DFT (PBEsol) predicts that Ta2O5 (space group Pmmn) has a computed VBM–CBM gap of 2.11 eV. In the lab, Ta2O5 (Amm2) shows a band gap of 4.0 eV (powder, diffuse reflectance).
GW (G0W0 from PBE) gives ordered Ga$_{0.5}$Al$_{0.5}$As$_{0.25}$P$_{0.75}$ (space group Fmm2) (+2% uniaxial strain along [010], other dimensions held) a computed VBM–CBM gap of 1.94 eV.
DFT (PBE) predicts that ordered SnS$_{0.2}$Se$_{0.2}$Te$_{0.6}$ (space group I4mm) (+2% biaxial strain in the (110) plane) has a computed VBM–CBM gap of 0.16 eV.
DFT (PBEsol) gives PbZnSeTe (space group R3m) (at 2 GPa) a computed VBM–CBM gap of 0.00 eV.